Computed values

Cd$_{3}$Hg$_{2}$S$_{4}$Te (Imm2) / LDA / lowest optical phonon at the zone centre (negative if imaginary): 18.37 cm⁻¹
SnGeO$_{4}$ (Cmmm) / r²SCAN / bulk modulus: 230 GPa
V4Ir6AlIn (I4/mmm) / SCAN / density of states within about 0.4 eV of the Fermi level: 0.791 states/eV per atom
GaAlAsSb (P3m1) / RPA@r2SCAN / formation energy: -0.39 eV/atom
magnesium cadmium zinc telluride (MgCdZnTe$_{3}$) (P2) / HSE06 / volume: 29.1 Å³/atom
Ag$_{2}$CS$_{3}$ (P2$_{1}$/m) / HSE06+D3(BJ) / calculated band gap: 0.68 eV
intermetallic TaMoNiPt (Pmmm) / HSE06 / transverse speed of sound in a polycrystal: 2.739 km/s / elastic Debye temperature: 373.9 K
lanthanum lutetium oxide (LaLuO$_{3}$) (P-6m2) / r²SCAN / static dielectric constant: 13.6; vs measured: LaLuO3 (perovskite, Pnma): static permittivity 22 (single crystal)
CsSbO2 (C2/c) / HSE06 / calculated smallest direct gap: 3.398 eV
TaW$_{3}$C$_{2}$N$_{2}$ (P3m1) / GGA-PBEsol / volume: 10.3 Å³/atom
Bi2WO6 (Aea2), -2.25% uniaxial strain along [010] / GW (G0W0 from HSE06) / calculated band gap: 3.74 eV
Cd$_{2}$GeSiAs$_{4}$ (I-42m) / GGA-PBEsol / formation energy: 0.00 eV/atom
LaLi4In (Cmmm) / HSE06 / calculated band gap: 0.00 eV
Au$_{2}$Tl$_{2}$I$_{3}$Br$_{5}$ (P1), (001) biaxial strain, ε = -1.5% / HSE06 / calculated smallest direct gap: 1.210 eV
SnPbGe$_{2}$Te$_{6}$ (P312), +1% biaxial strain in (0001), no Poisson relaxation / LDA / lowest optical phonon at the zone centre (negative if imaginary): 13.16 cm⁻¹
indium gallium aluminum arsenide (InGaAlAs$_{3}$) (P6$_{3}$mc) / GGA-PBEsol / formation energy: -0.28 eV/atom
intermetallic TiRu$_{2}$RhAl$_{2}$ (Cmmm) / BEEF-vdW / density of states within about 0.2 eV of the Fermi level: 0.396 states/eV per atom
TiWCu (P4/nmm), +3.6% biaxial strain in the (110) plane / BEEF-vdW / volume: 15.6 Å³/atom
CuIn4AlTe8 (P-42m) / GGA-PBEsol / lowest optical phonon at the zone centre (negative if imaginary): 33.11 cm⁻¹
hafnium tungsten titanium silicide (HfWTi$_{2}$Si$_{4}$) (Pmm2) / PBEsol+DMFT / calculated band gap: 0.00 eV
CuAu-type CuInS$_{2}$, (001) biaxial strain, ε = -1% / HSE06 / calculated band gap: 1.23 eV; vs measured: unstrained CuInS2 (chalcopyrite): band gap 1.5 eV (direct, rounded value)
NaSr2AsO (P4/mmm) / LDA / mean electron effective mass: 0.17 m_e
Sr$_{2}$HFCl$_{2}$ (P-4m2) / GGA-PBEsol / volume: 19.0 Å³/atom
wurtzite BP, (11-20) biaxial strain, ε = +1.5% / HSE06 / volume: 11.9 Å³/atom; vs measured: unstrained BP (F-43m): volume 11.77 Å³/atom (diffraction)